Calculated properties

Ni2PtGa (P4/mmm), neutral Ni vacancy, Ni-rich; DFT (r2SCAN); formation energy E_f 1.24 eV
CrB-type GaNd; DFT (PBEsol); B_0 59 GPa
Y2B4C (Immm); DFT (r2SCAN); B_0 165 GPa
tetragonal Cd₃Te₄Zn (I-42m); r2SCAN+rVV10; mass density 5.73 g/cm3; ΔE vs. competing phases 4 meV atom⁻¹; E_coh per atom 2.46 eV atom⁻¹
cubic Ge₇Pb (P-43m); r2SCAN+rVV10; elongation of the crystal's equilibrium form 1; degree of flatness of the equilibrium particle shape 1; Wulff-averaged surface energy 0.96 J m⁻²; E_form (5 nm NP) 0.296 eV atom⁻¹; sphericity of the equilibrium crystal shape 0.98; contribution of {100} to the surface area of the equilibrium crystal shape (ECS) 8 %
Mg5Se4S (Immm), (103) surface; DFT (r2SCAN); γ_surf 0.51 J m⁻²
monoclinic La₄N₃ (C2/m), (001) surface; r2SCAN+rVV10; γ_surf 0.75 J m⁻²
Mg3CdTe4 (P-4m2); hybrid DFT (HSE06); computed smallest direct band-gap energy E_g,dir 2.77 eV; computed band gap with SOC 2.49 eV; vs experimental value: Mg3CdTe4 (alloy, F-43m): band gap 2.8 eV (film)